r2SCAN meta-GGA gives tetragonal UCs2O4 [No. 139] a mean atomic volume of 20.7 Å³/atom. r2SCAN meta-GGA predicts that rhombohedral Zr8PdP4Se8 [No. 166] has a mean atomic volume of 21.7 Å³/atom. HSEsol predicts that triclinic In7CdAg8Te8S7At [No. 1] has a mean atomic volume of 28.9 Å³/atom. r2SCAN meta-GGA gives CoFe4Te4 [I4] a mean atomic volume of 20.2 Å³/atom. r2SCAN meta-GGA predicts that tetragonal Be2Mo [No. 139] has a mean atomic volume of 10.7 Å³/atom. r2SCAN+rVV10 predicts that hexagonal CuBa [No. 194] has a mean atomic volume of 34.8 Å³/atom. r2SCAN meta-GGA predicts that monoclinic IrYO5 [No. 15] has a mean atomic volume of 13.9 Å³/atom. r2SCAN+rVV10 predicts that LaSb3Se6 [P21/m] has a mean atomic volume of 28.8 Å³/atom. r2SCAN meta-GGA predicts that 14H-SiC [No. 156] has a mean atomic volume of 10.3 Å³/atom. When it is measured, the volume is 10.35 Å³/atom (diffraction). r2SCAN meta-GGA predicts that trigonal Ta4Sn5O15 [No. 164] has a mean atomic volume of 15.3 Å³/atom. r2SCAN meta-GGA gives trigonal Cr6CsTe8 [No. 147] a mean atomic volume of 27.4 Å³/atom. r2SCAN+rVV10 predicts that tetragonal Ta3Te2 [No. 129] has a mean atomic volume of 22.5 Å³/atom. optB86b-vdW predicts that rhombohedral Y3O4HSe [No. 166] has a mean atomic volume of 14.6 Å³/atom. r2SCAN meta-GGA gives trigonal Zr3Sc2C2O4 [No. 164] a mean atomic volume of 12.0 Å³/atom. r2SCAN+rVV10 gives rhombohedral Bi16Cu4Ni14Mg5Li6 [No. 166] a mean atomic volume of 19.0 Å³/atom. r2SCAN+rVV10 predicts that orthorhombic Ti2Hf4CsSi10Te2 [No. 25] has a mean atomic volume of 18.4 Å³/atom. r2SCAN meta-GGA predicts that trigonal Hf7B10N2 [No. 164] has a mean atomic volume of 10.2 Å³/atom. r2SCANh gives cubic TiGe23N32 [No. 215] a mean atomic volume of 9.8 Å³/atom. HSE06 hybrid DFT predicts that orthorhombic ScLaS3 [No. 62] has a mean atomic volume of 22.7 Å³/atom. r2SCAN meta-GGA predicts that Na3MnCr3S8 [R-3m] has a mean atomic volume of 18.7 Å³/atom. r2SCAN meta-GGA predicts that cubic Ni4MgLa [No. 216] has a mean atomic volume of 14.8 Å³/atom. r2SCAN+rVV10 predicts that high-temperature monoclinic BiPO4 has a mean atomic volume of 13.3 Å³/atom. In the lab, it shows a volume of 13.44 Å³/atom (diffraction). r2SCAN meta-GGA gives tetragonal NiGe2 [No. 127] a mean atomic volume of 14.9 Å³/atom. r2SCAN+rVV10 predicts that monoclinic ordered Sb2Te0.5Se2.5 [No. 8] has a mean atomic volume of 28.9 Å³/atom.